Calculated properties

When AgCuSn (I4mm) (at 16 GPa) is calculated with DFT (LDA), the calculated E_gap is 0.00 eV. We ran DFT-PBEsol on ZrMn2 (Fd-3m, no. 227) (at the lattice parameters of ZrV2) and found that its calculated E_gap is 0.00 eV. We ran HSE06@PBE on β-quartz SiO2 ((0001) biaxial strain, ε∥ = -3%, ε⊥ = 0) and found that its calculated E_gap is 7.61 eV. Experiment gives unstrained SiO2 (phase not stated) a band gap of 8.8 eV (approximate value). We ran PBE0@PBE on Pb4S2SeTe (Pm, no. 6) (ε_biax = +2.25% in the (100) plane) and found that its calculated E_gap is 0.97 eV. When ordered Ge0.5Sn2.5N4 (Pm, no. 6) is calculated with PBE0, the calculated E_gap is 2.01 eV. We ran optB88-vdW on CaMn2SbBi (P3m1) and found that its calculated E_gap is 0.00 eV. When β-GaSe (P63/mmc, no. 194) is calculated with GW (G₀W₀@PBE), the calculated E_gap is 1.88 eV. Experiment gives it a band gap of 2.0 eV. When Li2O (Pn-3m, no. 224) is calculated with DFT-HSE06, the calculated E_gap is 4.12 eV. Experiment gives Li2O (Fm-3m) a band gap of 8.0 eV (single crystal). We ran optB88-vdW on CaCdBiF (P4/nmm, no. 129) and found that its calculated E_gap is 0.29 eV. We ran WC on fluorite CdF2 (ε_biax = -3.6% in the (001) plane) and found that its calculated E_gap is 2.99 eV. Experimentally, unstrained CdF2 (cubic fluorite, Fm-3m) has a band gap of 8.0 eV. When ordered CdS0.5Se0.5 (R-3m, no. 166) is calculated with DFT-r2SCAN, the calculated E_gap is 0.21 eV. We ran revPBE on Sr2TiGeO6 (Fm-3m, no. 225) (at the lattice parameters of Sr2HfGeO6) and found that its calculated E_gap is 2.12 eV. When matlockite-type SrFBr (uniaxial strain ε = -1% along [110]) is calculated with DFT-HSE06, the calculated E_gap is 6.30 eV. We ran HSE06@PBE on ZrSnS3Se (P3m1) (+1.5% uniaxial strain along [1-100]) and found that its calculated E_gap is 1.18 eV. When a sheet of HfSSe (-0.8% uniaxial strain along a shortest lattice vector) is calculated with DFT (LDA), the calculated E_gap is 0.47 eV. When ordered Ge0.25Si0.75O2 (C2, no. 5) (uniaxial strain ε = -1.2% along [010]) is calculated with HSE06@PBE, the calculated E_gap is 6.75 eV. When ordered Zr0.25Ti0.75Si2 (C222, no. 21) is calculated with DFT-PBE, the calculated E_gap is 0.00 eV. We ran DFT-PBE on Cs6OCl4 (R-3c, no. 167) (ε_biax = +2% in the (0001) plane) and found that its calculated E_gap is 1.91 eV. When NaLaSn2O6 (P4/mmm, no. 123) is calculated with DFT (LDA), the calculated E_gap is 1.59 eV. We ran DFT (LDA) on WMo2Te6 (P3m1, no. 156) and found that its calculated E_gap is 0.76 eV. When ordered Ge0.5Si0.5O2 (Cmmm, no. 65) (uniaxial strain ε = +2% along [010]) is calculated with DFT-HSE06, the calculated E_gap is 4.49 eV. We ran PBE0@PBE on orthorhombic MgSiN2 (ε_biax = +1.2% in the (010) plane) and found that its calculated E_gap is 6.06 eV. In experiments on unstrained MgSiN2 (Pna21), the band gap is 5.6 eV (X-ray emission and absorption). We ran DFT-HSE06 on InAl3P2As2 (Pm, no. 6) (ε_biax = +2.4% in the (001) plane) and found that its calculated E_gap is 1.81 eV. We ran DFT-PBE on Li2VNbO6 (Amm2, no. 38) and found that its calculated E_gap is 2.18 eV. We ran DFT-r2SCAN on CoNi3Ge2Si2 (Pm, no. 6) (ε_biax = +4.5% in the (001) plane) and found that its calculated E_gap is 0.00 eV. When ScBN2 (P3m1, no. 156) is calculated with vdW-DF-cx, the calculated E_gap is 2.23 eV. When PbSnTe2 (R-3m, no. 166) is calculated with B3PW91, the calculated E_gap is 0.88 eV. We ran DFT-HSE06 on a sheet of Mo2S3Se (+0.5% biaxial strain in its plane) and found that its calculated E_gap is 2.08 eV. We ran DFT-PBEsol on BaSrHfPbO6 (P42/mmc, no. 131) and found that its calculated E_gap is 1.77 eV. When Al4AsN3 (P-43m) is calculated with DFT (LDA), the calculated E_gap is 0.00 eV. We ran HSE06@PBE on Nb3O7F (Cmmm, no. 65) and found that its calculated E_gap is 3.50 eV. When Nb3O7F (Cmmm) is measured, the band gap is 3.39 eV (powder, UV-Vis diffuse reflectance). We ran DFT-PBE on WMoSTe3 (P3m1, no. 156) (ε_biax = -1% in the (0001) plane) and found that its calculated E_gap is 0.39 eV.